O4TiV in Cmmm, orthorhombic by PBEsol -> average volume per atom 10.0 Å³/atom
Cd2HgZnSe4 in P1, Al substituting for Hg, 1 in 4 by PET-OMat-S (machine-learned potential) -> substitutional energy -1.12 eV
ordered Ga0.2Al0.8As in R3m, rhombohedral, (11-20) surface, slab thickness = 8.1 Å by PBE -> electron affinity χ 4.15 eV
Ni2PtSi6 in P-3m1, trigonal by PBEsol (remark: doubtful: it includes the strain energy of another functional's geometry) -> formation energy -0.41 eV/atom
manganese monosulfide in Fm-3m, cubic, (110) surface, slab thickness = 5.1 Å by PBEsol -> magnetization M 1.68 μ_B/atom
zinc monoxide, (10-10) surface, slab thickness = 8.5 Å by r2SCAN -> E_vac − E_VBM 6.04 eV [lab value: ionisation energy 8 eV ((10-10) face)]
CaSiSr in Pnma, orthorhombic, (010) surface, slab thickness = 9.8 Å by PBEsol -> calculated minimum vertical band gap 0.351 eV
ordered Ca0.25Sr0.75 in Pm-3m, cubic, (111) surface, slab thickness = 3.4 Å by SevenNet-l3i5 (machine-learned potential) -> surface energy γ 0.24 J/m2
ScIn4AlN6 in Pm by r2SCAN -> Sc–neighbour distance averaged over the 6 closest atoms 2.303 Å, In–neighbour distance averaged over the 6 closest atoms 2.297 Å
CrH2O2 in Cmc2_1, orthorhombic, ultrathin sheet, 1 layer thick by HSEsol (remark: not the ground state) -> calculated band gap 2.14 eV
Pd2Pt4Ge3 in Amm2 by LDA -> D(E) averaged from about 0.4 eV below to about 0.4 eV above E_F 0.227 states/eV per atom, formation energy referenced to the P-62m phases of Pd2Ge and Pt2Ge 1.013 meV per atom
Cd4MgS6Zn in P3m1, trigonal, neutral copper at an interstitial site, 36-atom simulation cell, with respect to the elemental phases by revPBE (remark: doubtful: it includes the strain energy of another functional's geometry) -> defect formation energy 2.52 eV
ordered Si0.5Ge0.5O2 in P6_3, hexagonal by PBE (remark: doubtful: the cell and its end members may not have kept one structure) -> formation energy referenced to the P6322 phases of SiO2 and GeO2 12.78 meV per atom
zinc-blende GeC in F-43m, P substituting for Ge, 1 in 16 by r2SCAN+D3(BJ) (remark: doubtful) -> net μ_spin per cell 0.248 Bohr magnetons, maximum local spin moment 0.007 Bohr magnetons
Nb5S8 in C2/m, monoclinic by LDA -> calculated band gap 0.00 eV
GeMoSi in I4mm, tetragonal, (100) surface, slab thickness = 4.9 Å by PET-OMat-S (machine-learned potential) -> surface energy γ 1.98 J/m2
Cl3CsSc in Pm-3m, cubic by SCAN -> formation energy -2.27 eV/atom
AgCuNa2O4 in Pm, monoclinic, neutral copper antisite on the silver site, 32-atom supercell, +0.5% in-plane biaxial strain, (100)-oriented in the ordered crystal's frame, pure-element reservoirs by r2SCAN (remark: doubtful: it includes the strain energy of another functional's geometry) -> defect formation energy -1.38 eV
iridium(IV) oxide in P4_2/mnm, tetragonal, (110) surface, slab thickness = 16.0 Å by r2SCAN -> WF 6.02 eV
Hf4Tl3 in P6/mmm, hexagonal by PBEsol -> formation energy 0.06 eV/atom
CrKP2S7 in C2, monoclinic, sulfur-site arsenic (site 4 of 4), dopant: As, 4.76% by r2SCAN -> calculated largest energy gap near the Fermi level 1.310 eV, calculated gap between the highest occupied and lowest unoccupied levels 1.310 eV
PtSeTe in P3m1, (11-20) surface, 11.8 Å film by PBE -> WF 4.94 eV
Mg4Ag3Au in Im-3m by EAM (force field) -> average volume per atom 19.5 Å³/atom
AlAs2In2P in Cm, monoclinic, (010) surface, slab thickness = 4.1 Å by PBE -> electron affinity χ 3.48 eV